Calculated properties

At the GGA-PBEsol level, CaSiTeO<sub>6</sub> (No. 149) shows a cell volume per atom of 11.8 A^3/atom.

At the GGA-PBEsol level, Sr<sub>2</sub>Au<sub>2</sub>ZnSi<sub>5</sub> (No. 38) shows a theoretical density of 6.685 g/cm³, an average nearest-neighbor distance of 2.658 Å, an a-axis lattice constant of 6.213 Å, a cell parameter along the b axis of 6.137 Å, a c-axis lattice parameter of 10.10 Å and a mean Zn–neighbor distance (4 nearest neighbors) of 2.555 Å.

According to rev-vdW-DF2+U, CuSiO<sub>3</sub> (copper metasilicate) (No. 51) (uniaxial strain ∥ [010]: -3%) (remark: not the ground state) has a maximum local spin moment of 0.719 Bohr magnetons.

At the GGA-PBEsol level, Ga<sub>2</sub>AlAsSb<sub>2</sub> (No. 119) shows a calculated band gap of 0.00 eV.

According to rVV10, 2H-vanadium ditelluride has a mean density of states in a window of roughly ±0.2 eV centred on E<sub>F</sub> of 0.332 states/eV per atom, a spin polarisation of the electronic states near the Fermi level of -41.52 % and a maximum local spin moment of 1.011 Bohr magnetons.

According to HSE, GeO2 (Cc) has a calculated band gap of 5.56 eV. In the lab, GeO2 (rutile, P42/mnm) shows a band gap of 4.68 eV (10 K, optical absorption).

At the MACE-MPA-0 (machine-learned potential) level, RbNaMgO2 (C2/c) shows a wavenumber of the lowest-lying optical phonon at the Brillouin zone centre (negative if imaginary) of 63.82 cm-1.

At the r²SCAN level, Sc<sub>2</sub>TiN<sub>3</sub> (No. 71) (in the Sc<sub>2</sub>ZrN<sub>3</sub> lattice) shows an average nearest-neighbor distance of 2.233 Å and a Ti-site bond length averaged over the 6 nearest neighbours of 2.225 Å.